First-principles data

Ag2AlBS4 (space group #82)
functional: PBEsol
elastic Debye temperature: 299.1 K

Cu2HgSiS4 (space group #121)
functional: PBEsol
elastic Debye temperature: 299.9 K

La2VNiO6 (space group #148)
functional: PBEsol
remark: not the ground state
elastic Debye temperature: 419.1 K

β-Y2Si2O7 (space group #12)
functional: PET-OMAD-S (machine-learned potential)
elastic Debye temperature: 544.2 K

MgSc2Hf (space group #123)
functional: PBEsol
elastic Debye temperature: 303.8 K

EuZn2GaSi (space group #107)
functional: PBEsol
elastic Debye temperature: 350.5 K

CsNaZn2P2 (space group #164)
functional: PBEsol
elastic Debye temperature: 302.1 K

NbMo5 (space group #65)
functional: HSE03
elastic Debye temperature: 475.6 K

Sr2CdCu (space group #160)
functional: PBEsol
elastic Debye temperature: 137.8 K

Sr2BeAs2 (space group #36)
functional: PBEsol
elastic Debye temperature: 276.9 K

MgSiO3 (space group #155)
functional: PBEsol
elastic Debye temperature: 933.4 K
observed: MgSiO3 (enstatite, Pbca): Debye temperature = 731 K (from elastic constants, from room-temperature mean sound velocity)

Mg3SSe2 (space group Immm)
functional: PBEsol
elastic Debye temperature: 435.6 K

GaAlB2As4 (space group #8)
functional: PET-MAD-S 1.6 (machine-learned potential)
elastic Debye temperature: 475.0 K

CaZn2Si (space group #166)
functional: PBEsol
elastic Debye temperature: 313.0 K

InAl2NP2 (space group #44)
functional: PET-OMat-S (machine-learned potential)
elastic Debye temperature: 460.0 K

LaTaN2Se (space group #99)
functional: PBEsol
elastic Debye temperature: 305.4 K

Ir2NiGa (space group #123)
functional: HSE06
elastic Debye temperature: 354.6 K

Ge2MgS2Te (space group #156)
functional: PBEsol
elastic Debye temperature: 283.4 K

KTlPb2Br6 (space group #146)
functional: SOGGA
elastic Debye temperature: 96.56 K

In2B2P3As (space group #115)
functional: PBEsol
elastic Debye temperature: 305.6 K

TiCu5 (space group #65)
functional: PBEsol
elastic Debye temperature: 359.7 K

CaSr2As2 (space group #164)
functional: LDA
elastic Debye temperature: 226.1 K

Cs2RbI3 (space group #164)
functional: PBEsol
elastic Debye temperature: 98.19 K

YInSe2 (space group R-3m)
functional: PBEsol
elastic Debye temperature: 235.5 K

In5P3AsSb (space group Cm)
functional: PBEsol
elastic Debye temperature: 255.4 K

Pt8AgAu (space group #10)
functional: PBEsol
elastic Debye temperature: 239.0 K

SiC (space group I212121)
functional: r2SCAN
elastic Debye temperature: 1002 K
observed: SiC (3-layer polytype, F-43m): Debye temperature = 1110 K (calorimetric, T→0 limit from published cryogenic heat capacities)

YNi4Ga (space group #65)
functional: HSE06
elastic Debye temperature: 398.1 K

BaGaPO (space group P3m1)
functional: PBEsol
elastic Debye temperature: 300.8 K

Li2ZnSiTe4 (space group #121)
functional: BLYP+D3(BJ)-ATM
elastic Debye temperature: 191.8 K

AgScS2 (space group P3m1)
functional: r2SCAN
elastic Debye temperature: 265.4 K

MgSc2C (space group R-3m)
functional: HSE06
elastic Debye temperature: 494.9 K